{"formula": "WTiS3Se", "sg": "P3m1", "xc": "DFT-PBE", "mean density of states in a window of roughly ±0.2 eV centred on EF [states/eV per atom]": 0.278}
{"formula": "Bi5SbSe9", "case": "sheet", "xc": "DFT (LDA)", "electron affinity [eV]": 5.42}
{"formula": "rhombohedral CsPbF3", "xc": "HSE06@PBE", "computed Eg [eV]": 4.42}
{"formula": "AuSnTeSe", "sg": "R3m", "xc": "DFT-PBE", "formation enthalpy [eV atom⁻¹]": -0.15}
{"formula": "Ga2BAs3", "sg": "P3m1", "case": "+2% biaxial strain in the (0001) plane", "xc": "DFT (r2SCAN)", "strain energy per atom [meV per atom]": 8.848, "half-trace of the in-plane stress tensor (compression negative) [GPa]": 3.495}
{"formula": "CrMoN2", "sg": "P-3m1", "xc": "PET-OMat-S (machine-learned potential)", "elastic stiffness constant C44 [GPa]": 245.5, "Poisson's ratio from the Hill-averaged bulk and shear moduli": 0.223, "longitudinal sound velocity vl (polycrystalline) [km/s]": 8.060, "transverse elastic wave velocity in the polycrystal [km/s]": 4.812, "θD from the mean sound velocity [K]": 755.2}
{"formula": "PtAg", "sg": "P-6m2", "xc": "AM05", "V/N [Å^3/atom]": 15.7}
{"formula": "ordered In0.5Al0.5YN2", "sg": "P3m1", "case": "(0001)-plane biaxial strain: +0.5%", "xc": "DFT-PBEsol", "V/N [Å^3/atom]": 15.4}
{"formula": "2H-SiC", "sg": "P63mc", "xc": "DFT (r2SCAN)", "remark": "doubtful: it includes the strain energy of another functional's geometry", "ΔE relative to R3m [meV per atom]": 4.09}
{"formula": "SnO2", "sg": "P4_2/nmc", "experiment": "SnO2 (P42/mnm): volume 11.92 Å³/atom (diffraction)", "xc": "PBE+U", "V/N [Å^3/atom]": 12.1}
{"formula": "Zn4WO7", "sg": "F-43m", "xc": "DFT (LDA)", "remark": "without LO-TO splitting", "highest optical phonon frequency at Γ [cm^-1]": 814}
{"formula": "AuCrS2", "sg": "P-3m1", "xc": "PET-OMat-S (machine-learned potential)", "lowest optical-branch frequency at the BZ center (negative for an imaginary mode) [cm^-1]": -53.90}
{"formula": "ordered BiIn0.5Ga0.5O3", "sg": "P-6m2", "case": "under an applied pressure of 3 GPa", "xc": "DFT-PBEsol", "V/N [Å^3/atom]": 14.1}
{"formula": "ReMoO6", "sg": "P6/mmm", "xc": "DFT-PBE", "formation enthalpy [eV atom⁻¹]": -1.75}
{"formula": "Hf2NbMoN4", "sg": "P-6m2", "xc": "DFT-PBEsol", "computed Eg [eV]": 0.00}
{"formula": "YLuTa2O8", "sg": "P2", "xc": "DFT-PBE", "computed Eg (direct) [eV]": 4.487}
{"formula": "CsHgSbSe3", "sg": "Cmc2_1", "xc": "DFT (LDA)", "V/N [Å^3/atom]": 29.7}
{"formula": "AlGaO3", "sg": "R-3", "experiment": "AlGaO3 (alloy, R-3c): band gap 6.45 eV (film, XPS energy-loss onset)", "xc": "DFT-PBEsol", "computed Eg (direct) [eV]": 3.818}
{"formula": "PbCdSnTe3", "sg": "Cm", "xc": "DFT-PBEsol", "minimum first-shell distance around Sn [angstrom]": 3.081, "maximum first-shell Sn–neighbour separation r_max [angstrom]": 3.205}
{"formula": "ordered In0.6Ga0.4P", "sg": "I-4m2", "case": "ε_[100] = -1.2%, uniaxial", "xc": "GFN1-xTB (tight binding)", "V/N [Å^3/atom]": 24.4}
{"formula": "rhombohedral KNbO3", "case": "(0001)-plane biaxial strain: -0.8%", "xc": "DFT-PBE", "lowest optical-branch frequency at the BZ center (negative for an imaginary mode) [cm^-1]": 173.9}
{"formula": "Pt5PdGe2Si", "sg": "Amm2", "xc": "PET-OMat-S (machine-learned potential)", "V/N [Å^3/atom]": 15.5}
{"formula": "Ga2GeSiO7", "sg": "Cm", "xc": "DFT-PBEsol", "remark": "without LO-TO splitting", "highest optical phonon frequency at Γ [cm^-1]": 1031}
{"formula": "ordered InGa0.5Al0.5S3", "sg": "P-6m2", "xc": "DFT-PBEsol", "remark": "without LO-TO splitting", "highest optical phonon frequency at Γ [cm^-1]": 443}
{"formula": "Cu5NiSn2", "sg": "Amm2", "xc": "DFT (LDA)", "computed Eg [eV]": 0.00}
{"formula": "FeNi2", "sg": "Fd-3m", "experiment": "FeNi2 (awaruite, Pm-3m): density 8.1 g/cm³ (natural mineral, specific gravity, minor Co, S and SiO2)", "xc": "DFT-PBE", "ρ [g cm⁻³]": 8.169, "nearest-neighbor distance averaged over all atoms [angstrom]": 2.451, "cell parameter a [angstrom]": 6.556, "shortest Ni–X distance (X any atom) [angstrom]": 2.318}
{"formula": "PdNi7Si8", "sg": "Cm", "case": "(001)-plane biaxial strain: -1%", "xc": "GFN1-xTB (tight binding)", "remark": "doubtful: it relaxed to a cell whose proportions differ from the given one's by over 8%", "V/N [Å^3/atom]": 14.1}
{"formula": "SnZn3Hf4O12", "sg": "Im-3", "xc": "MACE-MPA-0 (machine-learned potential)", "lowest optical-branch frequency at the BZ center (negative for an imaginary mode) [cm^-1]": -97.48}
{"formula": "CoCr2O4", "sg": "F-43m", "case": "-2.25% biaxial strain in the (111) plane", "xc": "PET-OMat-S (machine-learned potential)", "strain energy per atom [meV per atom]": 11.01, "half-trace of the in-plane stress tensor (compression negative) [GPa]": -7.177}
{"formula": "HfCoGa", "sg": "P-62m", "case": "(10-10)-plane biaxial strain: -1.5%", "xc": "DFT-PBEsol", "mean density of states in a window of roughly ±0.2 eV centred on EF [states/eV per atom]": 0.687, "strain energy per atom [meV per atom]": 5.967, "half-trace of the in-plane stress tensor (compression negative) [GPa]": -4.372}
{"formula": "Ga6N5P", "sg": "P3m1", "case": "+3% biaxial strain in the (0001) plane, other dimensions held", "xc": "DFT (r2SCAN)", "mean density of states in a window of roughly ±0.4 eV centred on EF [states/eV per atom]": 0.036}
{"formula": "AlB2N2Sb", "sg": "Cm", "xc": "r2SCAN+rVV10", "CBM effective mass [mₑ]": 0.38}